Simulation summary

r2SCAN predicts that a neutral missing nickel atom (site 3 of 4) in Fe2Ni9Ta (space group P4/mmm) (cell size N_atoms = 48) has a density of states within about 0.4 eV of the Fermi level of 0.545 states/eV per atom, a spin polarisation near the Fermi level of -45.69 %, a net spin moment of the cell of 41.13 μB and a largest spin moment on one atom of 3.334 μB.
HSE06 gives copper replacing ruthenium in pyrite-type O2Ru (1 of 8 replaced) a density of states within about 0.4 eV of the Fermi level of 0.350 states/eV per atom.
optB88-vdW gives CaGe2PdPt (space group I-4m2) a density of states within about 0.4 eV of the Fermi level of 0.504 states/eV per atom.
LDA predicts that a neutral missing aluminum atom (site 3 of 3) in Al9Ca2Y (space group R-3m) (cell size N_atoms = 48) has a density of states within about 0.4 eV of the Fermi level of 0.435 states/eV per atom.
r2SCAN predicts that ordered Sn0.5Ge0.25Si0.25 (space group C2/m) has a density of states within about 0.4 eV of the Fermi level of 0.133 states/eV per atom.
LDA predicts that a neutral missing chromium atom in Cr3Hf2W (space group R-3m) (cell size N_atoms = 24) has a density of states within about 0.4 eV of the Fermi level of 0.970 states/eV per atom.
r2SCAN gives tin replacing thallium in PdTlY (space group P31m) (1 of 9 replaced) a density of states within about 0.4 eV of the Fermi level of 0.553 states/eV per atom.
PBEsol predicts that rock-salt CrN (remark: not the ground state) has a density of states within about 0.4 eV of the Fermi level of 1.009 states/eV per atom, a spin polarisation near the Fermi level of 48.98 % and a largest spin moment on one atom of 1.781 μB. Experiment gives it an ordered moment of 2.4 μB (for Cr, in the orthorhombic phase below the Néel point, by neutron diffraction).
r2SCAN gives a neutral helium interstitial in Hf3Ir12Sc (space group P4/mmm) (cell size N_atoms = 32) a density of states within about 0.4 eV of the Fermi level of 0.700 states/eV per atom.
PBEsol predicts that a neutral Ir vacancy in WMoIrRh (space group Pmmm) (32-atom cell) has a density of states within about 0.4 eV of the Fermi level of 0.659 states/eV per atom.
r2SCAN predicts that iridium replacing rhodium (next to 1 Mn, 5 Rh and 8 Ti) in MnRh3Ti4 (space group P4/mmm) (1 of 12 replaced) (remark: doubtful: the cells may differ in a second way, such as a distortion that only some of them made, so their differences needn't come from the stated change) has a density of states within about 0.4 eV of the Fermi level of 0.734 states/eV per atom.
mBEEF predicts that tungsten replacing tantalum in CGaTa2 MAX phase (1 of 16 replaced) has a density of states within about 0.4 eV of the Fermi level of 0.359 states/eV per atom.
PBEsol predicts that a neutral missing silicon atom (site 4 of 6) in C6GeSi6Sn (space group Cm) (cell size N_atoms = 42) has a density of states within about 0.4 eV of the Fermi level of 0.187 states/eV per atom.
HSEsol predicts that In substituting for Sb in BaSbAs2 (space group C2/m) (1 in 8) has a density of states within about 0.4 eV of the Fermi level of 0.116 states/eV per atom.
vdW-DF-cx predicts that Fe7Hf2 (space group C2/m) has a density of states within about 0.4 eV of the Fermi level of 0.962 states/eV per atom, a spin polarisation near the Fermi level of -22.16 % and a largest spin moment on one atom of 2.279 μB.
HSE06 predicts that barium replacing lanthanum in CoIr3La2Si4 (space group P-4m2) (1 of 6 replaced) has a density of states within about 0.4 eV of the Fermi level of 0.299 states/eV per atom.
r²SCAN+rVV10 gives aluminum replacing gallium in Co7Ga (space group Fm-3m) (1 of 4 replaced) a density of states within about 0.4 eV of the Fermi level of 0.759 states/eV per atom, a spin polarisation near the Fermi level of -64.02 %, a net spin moment of the cell of 47.35 μB and a largest spin moment on one atom of 1.915 μB.
vdW-DF2 gives Co6NiPt2 (space group C2/m) a density of states within about 0.4 eV of the Fermi level of 1.218 states/eV per atom, a spin polarisation near the Fermi level of -45.66 % and a largest spin moment on one atom of 1.633 μB.
PBEsol gives iridium replacing gallium in Co2FeGa (space group Fm-3m) (1 of 8 replaced) a density of states within about 0.4 eV of the Fermi level of 0.592 states/eV per atom, a spin polarisation near the Fermi level of -20.00 %, a net spin moment of the cell of 41.03 μB and a largest spin moment on one atom of 2.742 μB.
r2SCAN gives platinum replacing copper (next to 10 Cu and 2 Rh) in Cu8Rh (space group I4/mmm) (1 of 24 replaced) a density of states within about 0.4 eV of the Fermi level of 0.482 states/eV per atom.
PBEsol predicts that Ir substituting for Co (next to 9 Co and 3 Ni) in Co4Pd2Ni (space group R3m) (25% Ir) has a density of states within about 0.4 eV of the Fermi level of 1.253 states/eV per atom, a spin polarisation near the Fermi level of -42.47 %, a net spin moment of the cell of 6.781 μB and a largest spin moment on one atom of 1.904 μB.
HSE06+D3(BJ) gives CNb2Se2 (space group C2/m) a density of states within about 0.4 eV of the Fermi level of 0.189 states/eV per atom.
mBEEF gives bismuth replacing germanium in Ge2OSc4 (space group I4/mmm) (1 of 10 replaced) a density of states within about 0.4 eV of the Fermi level of 0.730 states/eV per atom.
LDA predicts that AlIr2Zn (space group P4/mmm) has a density of states within about 0.4 eV of the Fermi level of 0.308 states/eV per atom.